Within GGA-PBE, LiIrAl2 in Fm-3m is found to have a mass density of 7.63 g/cm³, a decomposition energy (negative if stable) of -123 meV/atom, an E_coh of 4.68 eV atom⁻¹ and a D(EF) of 0.39 per eV per atom.

Within the learned potential PET-OMATPES, at its own relaxed structure and not DFT's, Fe2C2O7 in P-1 is found to have an equilibrium volume predicted by a machine-learned interatomic potential of 12.24 A^3/atom, a MLFF formation energy at the MLFF-optimized geometry of -1.349 eV atom⁻¹ and a distance to the convex hull for the structure optimised solely with a machine-learnt potential of 35 meV/atom.

Ag3AuO2 in R-3m was studied in r²SCAN+rVV10, where its enthalpy of formation equals -0.12 eV atom⁻¹.

Within HSE, K3NbO4 in I-42m is found to have a calculated minimum direct energy gap of 5.15 eV.

Within r²SCAN, Na6O(SeO4)2 in Fm-3m is found to have an enthalpy of formation of -1.47 eV atom⁻¹.

Within r²SCAN+U, scandium niobate in Cm is found to have an enthalpy of formation of -3.34 eV atom⁻¹.

WRu8Pt in Amm2 was studied in r²SCAN, where its enthalpy of formation equals -0.05 eV atom⁻¹.

Ba2BiInSe5 in Cmc21 was studied in GGA-PBE, where its magnetization M equals 0.00 μB/atom.

CsYZnTe3 in Cmcm was studied in HSE, where its calculated minimum direct energy gap equals 2.14 eV.

PbU2O4Br4 in C2/m was studied in r²SCAN+rVV10, where its max. atomic moment equals 0.88 μB, its saturation magnetisation μ_0M_s equals 0.00 T and its energy advantage of parallel spin alignment over the best alternative arrangement equals -13 meV per magnetic atom.

Within r²SCAN, NbCrB4 in Cmmm is found to have a magnetization M of 0.00 μB/atom.

AgCrSe2 in R3m was studied in r²SCAN+rVV10, where its mass density equals 6.33 g/cm³, its decomposition energy (negative if stable) equals 1 meV/atom and its E_coh equals 3.65 eV atom⁻¹.

Within r²SCAN, NaGa2H7 in C2 is found to have a bulk modulus K of 6 GPa.

RbNaFe2O4 in Pc was studied in GGA-PBE, where its max. atomic moment equals 3.19 μB, its saturation magnetisation μ_0M_s equals 0.00 T and its energy advantage of parallel spin alignment over the best alternative arrangement equals -651.6 meV per magnetic atom.

Experimentally, K2Ag2GeS4 (C2/c) has a volume of 24.66 Å³/atom (diffraction). Within r²SCAN+rVV10, K2Ag2GeS4 in Fddd is found to have an average volume per atom of 24.2 A^3/atom.

Within r²SCAN+U, Ca2VO4 in Cmce is found to have an enthalpy of formation of -3.04 eV atom⁻¹.

In experiments on Ag2HgI4 (I-4), the volume is 36.01 Å³/atom (diffraction). Within r²SCAN, beta-silver tetraiodomercurate is found to have an average volume per atom of 38.2 A^3/atom.

Within r²SCAN+U, SrFe2Si2O8 in P-3 is found to have an average volume per atom of 14.6 A^3/atom.

Measurements on SrP2O6 (P21/c) find a volume of 13.76 Å³/atom (diffraction). SrP2O6 in Pc was studied in r²SCAN, where its average volume per atom equals 13.6 A^3/atom.

Within r²SCAN+U, HgCoF8 in C2/m is found to have an enthalpy of formation of -1.31 eV atom⁻¹.

Within r²SCAN, Ta3W5C7 in P4/mmm is found to have a mass density of 15.44 g/cm³, a decomposition energy (negative if stable) of 191 meV/atom, an E_coh of 7.98 eV atom⁻¹ and a D(EF) of 0.35 per eV per atom.

trisodium phosphate in P-43n was studied in r²SCAN, where its average volume per atom equals 12.8 A^3/atom.

MnFeVO6 in P-421m was studied in r²SCAN+U, where its average volume per atom equals 9.7 A^3/atom.

Within r²SCANh, LiMgP in P-43m is found to have a calculated minimum direct energy gap of 2.47 eV, a mass density of 1.90 g/cm³ and a decomposition energy (negative if stable) of 21 meV/atom.

Within GGA-PBE, Mn2NiP6 in Pnnm is found to have an average volume per atom of 13.2 A^3/atom.

Within HSE, MoB2O6 in Pmn21 is found to have a calculated minimum direct energy gap of 4.36 eV.

NbGeSb in P4/nmm was studied in r²SCAN+rVV10, where its enthalpy of formation equals -0.41 eV atom⁻¹.

In the lab, BeCl2 (α) shows a density of 1.9 g/cm³. Within r²SCAN0, beryllium chloride in Pn-3m is found to have a calculated minimum direct energy gap of 8.92 eV and a mass density of 1.03 g/cm³.

Within r²SCAN, MgCdS2 in F-43m is found to have a magnetization M of 0.00 μB/atom.

Within r²SCAN, LaEuScZrO6 in Pc (remark: the magnetic order is undecided) is found to have a magnetization M of 0.70 μB/atom.

In experiments on K2NaAlF6 (Fm-3m), the density is 2.99 g/cm³ (elpasolite, given as specific gravity). elpasolite dipotassium sodium hexafluoroaluminate was studied in GGA-PBE, where its mass density equals 2.85 g/cm³, its decomposition energy (negative if stable) equals -33 meV/atom and its E_coh equals 4.50 eV atom⁻¹.

Ga2HfSe4 in P-3m1 was studied in r²SCAN, where its enthalpy of formation equals -1.06 eV atom⁻¹.